Calculated properties

cubic Br3CsSn, (111) in-plane biaxial strain of +2.4% by PET-MAD-S 1.6 (machine-learned potential) → volume per atom 40.2 Å³ per atom
O2Si (I-4, tetragonal), (110) in-plane biaxial strain of -0.75% by Tersoff (force field) → volume per atom 16.6 Å³ per atom [lab value: unstrained O2Si (P3221): volume 12.55 Å³/atom (diffraction)]
Si4Ti3Zr (Pm, monoclinic) by LAK → volume per atom 15.8 Å³ per atom
Gd2CuS4 (I4/mmm) by MACE-MPA-0 (machine-learned potential) → volume per atom 20.5 Å³ per atom